Simulation summary

crystal; symmetry; case; observed; method; remark; average volume per atom [A^3/atom]
ZrRuS; F-43m; -; -; SCAN+rVV10; -; 17.3
Y6AlGaSe4; C2/m; +0.5% biaxial strain in the (001) plane; -; HSE06; -; 24.9
V2Al3; C2/m; -; -; SevenNet-l3i5 (machine-learned potential); doubtful: it relaxed to a cell whose proportions differ from the given one's by over 8%; 14.3
zincblende cadmium(II) sulfide; -; -2% uniaxial strain along [110]; unstrained CdS (F-43m): volume 24.81 Å³/atom (diffraction); PBEsol; -; 24.7